| compound | space group | system | experiment | functional | remark | result |
|---|---|---|---|---|---|---|
| SnGeSe2 | Cm | - | - | DFT (PBE) | without LO-TO splitting | top zone-centre optical mode 166 cm-1 |
| silica | P6322 | under an applied pressure of 4 GPa | - | non-SCC DFTB (tight binding) | - | lowest Γ-point phonon frequency excluding acoustic modes (imaginary reported as negative) -42.46 cm-1 |
| W2Mo2S7Se | P3m1 | under an applied pressure of 0.5 GPa | - | rev-vdW-DF2 | - | V/N 18.1 Å^3/atom |
| HgSn2 | Fm-3m | - | - | DFT (PBE) | doubtful | D(E) averaged from about 0.2 eV below to about 0.2 eV above EF 0.366 states/eV per atom; avg. Fermi velocity vF 7.190 10⁵ m/s |
| NaLiGa2Se4 | C2221 | - | - | r2SCAN+D3(BJ)-ATM | - | effective mass of electrons 0.29 m_0 |
| BiAlO3 | P4mm | - | - | DFT (PBE) | doubtful: it includes the strain energy of another functional's geometry | formation enthalpy -1.93 eV per atom |
| GaNbO4 | Pmc21 | - | GaNbO4 (C2): volume = 12.59 Å³/atom (diffraction) | SevenNet-0 (machine-learned potential) | - | V/N 17.2 Å^3/atom |
| IrCoSi2 | P21 | +3.6% biaxial strain in the (001) plane | - | DFT (PBEsol) | - | V/N 12.4 Å^3/atom |
| Pt2GeSi | Pmma | -1% biaxial strain in the (001) plane | - | DFT (PBEsol) | - | V/N 14.8 Å^3/atom |
| ScInN2 | R-3m | +2.4% isotropic strain within the (0001) plane | - | DFT (PBEsol) | doubtful | elastic strain energy 17.48 meV atom⁻¹ |
| Ni3Ag2CuSn2 | Pm | +1.5% isotropic strain within the (010) plane | - | DFT (PBEsol) | - | d_max from Cu to its first coordination shell 2.857 Å; out-of-plane strain normal to (010) -1.429 % |
| manganese telluride | P63/mmc | +2% biaxial strain in (0001), no Poisson relaxation | - | DFT (PBEsol) | doubtful | d_max from Mn to its first coordination shell 3.095 Å |
| tungsten sulfoselenide | - | freestanding sheet, uniaxially strained by +2.25% along a shortest lattice vector | - | DFT (PBE) | - | effective mass of electrons 0.31 m_0 |
| HfZrMo4N6 | P3m1 | +1.6% biaxial strain in the (0001) plane, other dimensions held | - | DFT (PBE) | - | mean nearest-neighbour distance 2.227 Å; smallest first-neighbour distance of molybdenum 2.202 Å; d_max from Mo to its first coordination shell 2.239 Å |
| ZnHgF3 | R-3c | - | - | DFT (PBEsol) | - | D(E) averaged from about 0.2 eV below to about 0.2 eV above EF 0.468 states/eV per atom |
| zinc-blende indium phosphide | F-43m | - | - | DFT-LDA | - | structural energy difference relative to the R-3m form -94.15 meV atom⁻¹ |
| Sn2GeSiO8 | Pm | -1.5% isotropic strain within the (001) plane | - | DFT (PBEsol) | - | harmonic mean of the directional hole effective masses 1.779 m_0; elastic strain energy 4.632 meV atom⁻¹; mean biaxial stress (tension positive) -4.526 GPa |
| In2Ga3AlSb6 | P3m1 | sheared by +1.5% between the [1-100] and [11-20] axes | - | PET-OMAD-S+D3(BJ) (machine-learned potential) | - | elastic strain energy 0.512 meV atom⁻¹; τ_shear 0.376 GPa |
| AlBN2 | Cm | - | - | DFT (PBE) | - | smallest first-neighbour distance of aluminum 1.868 Å; d_max from Al to its first coordination shell 2.138 Å |
| InAlAsSb | R3m | -1% uniaxial strain along [0001] | - | DFT (PBE) | - | mean ε_trans 0.213 % |
| NbW3CN3 | P3m1 | - | - | PET-OMat-S (machine-learned potential) | - | elastic stiffness coefficient c44 117.5 GPa; Poisson's ratio (Hill) 0.294; speed of sound (longitudinal, polycrystalline) 6.433 km s⁻¹; aggregate shear-wave velocity VS 3.477 km s⁻¹; θD from the mean sound velocity 525.2 K |
| SnSeTe | - | freestanding sheet, keeping the MoSeTe lattice | - | DFT-LDA | - | D(E) averaged from about 0.2 eV below to about 0.2 eV above EF 0.513 states/eV per atom |
| RuCo2Si6 | Immm | under an applied pressure of 2.5 GPa | - | DFT (PBEsol) | - | d_max from Ru to its first coordination shell 2.425 Å; volumetric change -1.269 % |
| spinel cobalt orthosilicate | - | -1.5% isotropic strain within the (001) plane | - | DFT (PBE) | doubtful | mean biaxial stress (tension positive) -5.240 GPa |